We ran HSE06 on Cr₃SnO₈ (space group P2, no. 3) and found that its magnetic moment per atom is 0.50 μ_B/atom.

We ran PBEsol on ordered Si₀.₁₂₅Ge₀.₈₇₅ (space group P-4m2, no. 115) and found that its calculated band gap is 0.16 eV.

We ran GAM on Ca₈Co (space group Fm-3m, no. 225) (+0.75% strain applied along the [110] axis) and found that its cell volume per atom is 37.8 Å3/atom.

We ran LDA on In₇PAs₄Sb₂ (space group R3m, no. 160) (remark: doubtful: it includes the strain energy of another functional's geometry) and found that its E_form is -0.13 eV/atom.

We ran PET-OMat-S+D3(BJ) (machine-learned potential) on CO₂ (space group R-3m, no. 166) and found that its cell volume per atom is 15.5 Å3/atom. In the lab, CO2 (Pa-3) shows a volume of 14.82 Å³/atom (150 K, diffraction).

When USn₃ (space group P4/mmm, no. 123) (+4.5% (110) biaxial strain) is calculated with LDA, the magnetic moment per atom is 0.00 μ_B/atom.

We ran PBEsol on RbCaH₃ (space group Pm-3m, no. 221) (+2.4% (001) biaxial strain) and found that its E_strain is 3.482 meV atom⁻¹ and its mean biaxial stress (tension positive) is 1.354 GPa.

When FeTi2Ga2 (space group P4/mbm) (-1.5% biaxial strain in the (001) plane) is calculated with PBEsol, the magnetic moment per atom is 0.17 μ_B/atom.

When Hg₂Zn₃S₂Se₃ (space group Imm2, no. 44) is calculated with r2SCAN, the harmonic average of the effective mass of holes over crystal directions is 0.206 m_e.

We ran PBEsol+DMFT on TaNiGa (space group Cmcm) (-3% biaxial strain in the (010) plane) and found that its largest paramagnetic-state d-shell local moment at long times is 0.052 μB, its largest instantaneous d-shell moment m_inst is 1.012 μB and its quasi-particle mass in units of the bare band mass is 1.150.

We ran HISS on FePt2Ni (space group Pmmm) and found that its cell volume per atom is 13.9 Å3/atom.

When TeI₄ (space group I4₁/amd, no. 141) (+2.4% (001) biaxial strain) is calculated with HSE06+D3 (remark: doubtful: the step to a band edge, which was taken from another method's bands, may not hold here), the calculated minimum direct band gap is 2.629 eV.

When TiFe₂Sn (space group P4/mmm, no. 123) is calculated with MACE-MPA-0 (machine-learned potential), the lowest q = 0 optical phonon frequency ν_opt (minus sign if imaginary) is 145.9 cm^-1.

We ran HSE06 on Fe₅Hg (space group Cmmm, no. 65) and found that its density of states within about 0.2 eV of the Fermi energy is 0.426 states/eV per atom, its spin polarisation of the electronic states near the Fermi level is -44.93 % and its highest spin magnetic moment among all atomic sites is 3.163 μB.

We ran r2SCAN on HfAg (space group P4/nmm, no. 129) and found that its lattice parameter a is 3.415 Å, its unit cell dimension c is 6.593 Å, its mass density is 12.37 g/cm^3, its ⟨d_NN⟩ is 2.877 Å, its minimum first-shell distance around Ag is 2.854 Å and its maximum distance from Ag to its first-shell neighbors is 3.465 Å.

When Y₂Pt₄ZnIn₃ (space group P-4m2, no. 115) is calculated with r2SCAN, the reflectance R at λ = 589 nm is 56.62 %, the index of refraction at 589 nm is 2.009, the extinction coefficient κ (λ = 589 nm) is 3.077, the index of refraction at 193 nm is 1.227 and the extinction coefficient κ (λ = 193 nm) is 1.720.